| formula | symmetry | case | functional | calculated minimum direct energy gap [eV] | observed |
|---|---|---|---|---|---|
| ScCu2InO4 | No. 10 | uniaxially strained by -3% along [100] | PBE+U | 1.580 | - |
| M'-type lutetium tantalate | - | - | MS2 | 4.574 | - |
| SrFe2HfO6 | R3 | +1% biaxial strain in the (0001) plane | PBE | 0.948 | - |
| Li2TaNbO6 | No. 146 | (0001)-plane biaxial strain: +1% | PBE | 3.524 | - |
| Sr2ZrGeO6 | No. 225 | - | B3LYP | 6.362 | - |
| PZO | No. 99 | - | PBEsol | 2.580 | - |
| wurtzite gallium(III) phosphide | No. 186 | (0001)-plane biaxial strain: -1.5% | HSE06@PBE | 2.421 | GaP (P63mc): band gap = 2.19 eV (nanostructure, film, 10 K, photoluminescence excitation) |
| MgPbO2 | No. 99 | - | PBE0@PBE | 3.830 | - |
| GeScSb3S7 | P3m1 | - | HSE06 | 1.033 | - |
| lithium chloride | No. 186 | - | HSE06@PBE | 7.296 | LiCl (rock salt, Fm-3m): band gap = 9.4 eV (mostly low-temperature values) |
| LaSc2S4Br | No. 123 | - | PBEsol | 0.682 | - |
| Li4InVO6 | No. 8 | +1% biaxial strain in (001), no Poisson relaxation | GW (G0W0@PBE) | 5.208 | - |
| LaYAl2O6 | R32 | +2% uniaxial strain along [0001], other dimensions held | PBEsol | 4.475 | - |
| GaB2N2P | No. 156 | - | PBEsol | 0.694 | - |
| delafossite CuInO2 | R-3m | +0.5% biaxial strain in the (10-10) plane | PBEsol | 0.648 | - |
| AlB3N2As2 | No. 25 | - | LDA | 0.989 | - |
| BaSrHf2O6 | No. 123 | - | PBE | 3.879 | - |
| Li2N2S3O3 | No. 5 | uniaxial [100] strain of +2%, laterally clamped | r2SCAN0+D4 | 2.760 | - |
| Ga2Al5As7 | No. 5 | (100)-plane biaxial strain: -1.5% | PBE0@PBE | 2.984 | - |
| AuP2SbSe6 | No. 5 | at the lattice parameters of AgP2SbSe6 | PBEsol+D3 | 1.085 | - |
| InGaPAs | No. 25 | - | GW (G0W0@PBEsol) | 0.946 | - |
| Pb2TiSnO6 | No. 99 | - | PBEsol0 | 4.102 | - |
| CsLiClBr | R3m | at 1 GPa | HSE06@PBE | 5.365 | - |
| InGaAs2 | No. 31 | at the lattice parameters of InGaP2 | PBEsol | 0.522 | Ga0.5In0.5As (alloy, F-43m): band gap = 0.72 eV (polycrystal, 300 K, direct, n = 5e16 to 2.5e18 cm-3, photoconductivity) |
| Na6AsPSe8 | No. 81 | +1.5% biaxial strain in (001), no Poisson relaxation | HSE06@PBE | 1.571 | - |
| AgCuCl2 | No. 156 | (0001)-plane biaxial strain: +3.6% | GFN1-xTB (tight binding) | 1.808 | - |
| InGaAl2N4 | No. 111 | - | GW (G0W0@PBEsol) | 2.685 | - |
| cubic Ba2BiTaO6 | No. 225 | uniaxially strained by -1% along [001] | PBEsol | 2.566 | Ba2BiTaO6 (R-3): band gap = 3.2 eV (film, 40 nm, optical absorption) |
| Al3InP4 | No. 215 | (001)-plane biaxial strain: -0.5% | B3LYP | 3.114 | - |
| rutile TiO2 | P42/mnm | -0.5% biaxial strain in the (001) plane | HSE06 | 3.318 | unstrained TiO2 (rutile, P42/mnm): smallest direct gap = 3.2 eV |
| Na3LiS4 | No. 187 | uniaxially strained by -3% along [0001] | GW (G0W0@PBE) | 2.949 | - |
| PbSi9 | No. 82 | - | HSE06@PBE | 1.656 | - |